DFT results

YBaCuFeO5 (P4mm) by DFT (PBEsol) (remark: not the ground state) => atomic volume 12 Å³ per atom
NaIrSe2 (R-3m) by PET-OMAD-S (machine-learned potential) => atomic volume 20 Å³ per atom
Ti3SeS5 (P31m) by rVV10 => atomic volume 20 Å³ per atom
Ag₃Au (P6₃/mmc, hexagonal) by DFT (PBEsol) => atomic volume 17 Å³ per atom
double perovskite Sr2AlTaO6 (Fm-3m), -2.4% uniaxial strain along [001] by DFT-LDA => atomic volume 11 Å³ per atom
CaHfO₃ (R3c, rhombohedral) by WC => atomic volume 13 Å³ per atom
Ba₂AgCuBi₂ (P6̄m2, hexagonal) by r2SCAN meta-GGA => atomic volume 32 Å³ per atom
Cs3Au2I (Immm), -3% uniaxial strain along [001] by HSE06 hybrid DFT => atomic volume 54 Å³ per atom
MgY2HfO6 (R3) by r2SCAN+rVV10 => atomic volume 13 Å³ per atom
Hf₂TaWSi₂ (P4̄m2, tetragonal) by PET-OMat-S (machine-learned potential) => atomic volume 17 Å³ per atom
wurtzite InN (P63mc) by DFT-LDA => atomic volume 15 Å³ per atom; vs experiment: volume 15.39 Å³/atom (diffraction)
ScTiPt₂ (Pmma, orthorhombic) by HSE06 hybrid DFT => atomic volume 17 Å³ per atom
Pt₂AuCu₅ (I4/mmm, tetragonal) by r2SCAN+SOC => atomic volume 13 Å³ per atom
IrAu2 (I4/mmm) by PET-OMat-S (machine-learned potential) => atomic volume 17 Å³ per atom
MgTaAu₂ (Pmmm, orthorhombic) by vdW-DF-C09 => atomic volume 17 Å³ per atom
CuAlO2 (C2/m) by MACE-MPA-0 (machine-learned potential) => atomic volume 10 Å³ per atom; vs experiment: CuAlO2 (R-3m): volume 10.04 Å³/atom (diffraction)
Si₅C₂Ge₃ (R3m, rhombohedral), pressure: 6 GPa by DFT-LDA => atomic volume 15 Å³ per atom
Cu2ZnSnSe4 (I-42m), +2% biaxial strain in the (110) plane by GAM => atomic volume 26 Å³ per atom; vs experiment: unstrained Cu2ZnSnSe4 (I-42m): volume 22.93 Å³/atom (diffraction)
BaHfIrAl (F4̄3m, cubic) by BEEF-vdW => atomic volume 21 Å³ per atom
Ga₃PAs₂ (P3m1, trigonal), ε_[0001] = +1%, uniaxial by DFT (PBEsol) => atomic volume 22 Å³ per atom
TaTi₂Ru₃ (P4/mmm, tetragonal) by PET-MAD-S 1.6 (machine-learned potential) => atomic volume 15 Å³ per atom
WMn₂Si (Fm3̄m, cubic) by r2SCAN meta-GGA => atomic volume 12 Å³ per atom
Cr2N (P63/mmc) by HSE06 hybrid DFT => atomic volume 9 Å³ per atom; vs experiment: Cr2N (P-31m): volume 9.97 Å³/atom (diffraction)
SnPbS₄ (P3m1, trigonal), 1/1 SL by vdW-DF-C09 => atomic volume 23 Å³ per atom